compound	symmetry	case	method	result	measured
orthorhombic yttrium scandium sulfide Y3ScS6	#58	-	r2SCAN	electron density-of-states effective mass 0.48 m₀; effective density of states in the conduction band at room temperature 8.3e+18 cm^-3; energy of the next conduction band above the lowest one 0.24 eV; valence-band hole effective mass 0.67 m₀; hole DOS mass m_dh 0.75 m₀; N_v at room temperature 1.6e+19 cm^-3	-
tetragonal La-Hf-Rh compound LaHf2Rh2	#139	-	r2SCAN	mean Bader charge on lanthanum atoms 1.39 e; mean Bader charge on hafnium atoms 1.28 e; mean Bader charge on rhodium atoms -1.97 e	-
tetragonal indium aluminum selenide InAlSe2	#140	-	r2SCAN+rVV10	average interband dielectric loss factor ε″ over the 800–2500 nm band 6.3	-
monoclinic lutetium ruthenium oxide LuRuO4	#14	-	r2SCAN	m_e* along c 0.49 m₀; b-axis electron effective mass 1.6 m₀; electron effective mass perpendicular to the bc plane 16 m₀	-
monoclinic BiSb3Te6	#11	-	r2SCAN+rVV10	K_0 25 GPa	BiSb3Te6 (alloy, R-3m): bulk modulus 39 GPa (ultrasonic pulse-echo)
monoclinic palladium tin selenide PdSn4Se3	#6	-	r2SCAN+rVV10	density of states at the Fermi level with spin-orbit coupling 0.19 per eV per atom	-
cubic chromium iron ruthenium germanide CrFeRuGe	#216	-	r2SCAN	elastic tensor component C11 343 GPa; elastic tensor component C12 143 GPa; elastic tensor component C44 147 GPa	-
triclinic lithium manganese oxide Li4MnO4	#2	-	r2SCAN+U	electron density-of-states effective mass 2.1 m₀; effective density of states in the conduction band at room temperature 7.6e+19 cm^-3; energy offset of the next same-spin conduction band 0.20 eV; spin splitting between the conduction band edges 1.61 eV; valence-band hole effective mass 3.1 m₀; hole DOS mass m_dh 2.2 m₀	-
Cs2HgBr3Cl	Immm	-	r2SCAN+rVV10	formation enthalpy -1.51 eV per atom	-
Fe10OF19	Amm2	-	HSE06	calculated electronic band gap 1.27 eV	-
cubic barium zinc americium oxide Ba2ZnAmO6	#225	-	r2SCAN	E(VB) − E(VB−1) in the spin channel of the valence-band maximum 0.01 eV	-
orthorhombic gallium tin telluride GaSn4Te5	#71	119Sn Mössbauer effect	r2SCAN+rVV10	mean isomer shift δ with respect to CaSnO3 or SnO2 3.32 mm/s	-
hexagonal Y-Pt-Sn compound Y3Pt2Sn3	#189	-	r2SCAN	density of states at the Fermi level with spin-orbit coupling 0.42 per eV per atom	-
cubic Zr-Ag-Zn compound ZrAgZn2	#225	-	r2SCAN	formation enthalpy -0.18 eV per atom	-
monoclinic F9MoOSb	#14	-	r2SCAN+rVV10 shifted to the HSE06 gap	n(0) 1.58; clamped-ion dielectric permittivity ε(∞) 2.51; n at 589 nm 1.60; long-wavelength Δn 0.052; refractive-index anisotropy at 589 nm 0.055; Abbe number 47	-
orthorhombic Y-Pd-Cu compound YPd6Cu6	#71	-	r2SCAN	plasma energy ħω_p 4.38 eV; rms band velocity at the Fermi level 5.74 ×10⁵ m/s; bulk resistivity × electron mean free path 16.1 ×10⁻¹⁶ Ω m²; smallest intraband plasma frequency 4.04 eV; highest plasma frequency ω_p in any direction 4.67 eV; electrical resistivity times electron mean free path (ρ·λ) for transport along the best axis 14.0 ×10⁻¹⁶ Ω m²	-
tetragonal La-Rh-Ag compound La5RhAg4	#123	-	r2SCAN	DOS(E_F) 0.86 per eV per atom	-
NaRu(CO3)2	R-3	-	HSE06	calculated E_g^dir 2.55 eV	-
Ba2MgGa3	Imm2	-	r2SCAN	plasma energy ħω_p 2.22 eV; rms band velocity at the Fermi level 3.97 ×10⁵ m/s; bulk resistivity × electron mean free path 42.5 ×10⁻¹⁶ Ω m²; smallest intraband plasma frequency 1.41 eV; highest plasma frequency ω_p in any direction 3.08 eV; electrical resistivity times electron mean free path (ρ·λ) for transport along the best axis 23.3 ×10⁻¹⁶ Ω m²	-
Mg5Rh6As	Immm	-	r2SCAN	unscreened plasma energy of the conduction electrons 4.62 eV; smallest principal Drude plasma energy ħω_p 4.21 eV; lowest plasmon frequency 17.48 eV; −ε_1/ε_2 at 633 nm 0.24; solar-weighted absorptance of an optically thick sample 40 %; visible light transmittance of a 10 nm film 28 %	-
orthorhombic Ba-Pd-Au compound Ba2Pd5Au5	#47	-	r2SCAN	DOS(E_F) 0.23 per eV per atom	-
orthorhombic cesium beryllium chromium sulfide Cs2BeCrS4	#70	-	r2SCAN+rVV10	electron effective mass 9.50 m₀	-
monoclinic cobalt gold telluride CoAuTe4	#12	-	r2SCAN+rVV10	PDOS(E_F) of cobalt 3d orbitals per eV per atom of Co 0.39; PDOS(E_F) of gold 5d orbitals per eV per atom of Au 0.11; PDOS(E_F) of tellurium 5s orbitals per eV per atom of Te 0.019; PDOS(E_F) of tellurium 5p orbitals per eV per atom of Te 0.35	-
cubic Ti-Bi compound Ti3Bi	#223	-	r2SCAN	elastic tensor component C11 222 GPa; elastic tensor component C12 52.7 GPa; elastic tensor component C44 40.7 GPa	-